Calculated properties

With PET-MAD-S 1.6 (machine-learned potential), we obtain for Ag2Au3In5 in Pm a volume of 21.7 Å³ per atom.

Calculations on Ge2O6Sn in C2 with rigid-ion Morse (force field) yield a volume of 18.2 Å³ per atom.

Calculations on 1T-PdTe2 with PET-MAD-S 1.6 (machine-learned potential) yield a volume of 25.3 Å³ per atom. When it is measured, the volume is 23.90 Å³/atom (113 K, diffraction).

With PET-MAD-S 1.6+D3(BJ) (machine-learned potential), we obtain for chalcopyrite AgGaSe2 a volume of 24.4 Å³ per atom. Experimentally, it has a volume of 24.42 Å³/atom (diffraction).

Calculations on Al3Co2Rh in P-3m1 with PW91 yield a volume of 12.4 Å³ per atom.

With DFT-LDA, we obtain for normal spinel Mg2O4Sn in Fd-3m a volume of 11.0 Å³ per atom.

With GGA-PBEsol, we obtain for AuCs3Cu2N6Zr3 in C222 a volume of 19.9 Å³ per atom.

Calculations on HfO4Ti in Pmmm with SevenNet-0 (machine-learned potential) yield a volume of 11.7 Å³ per atom.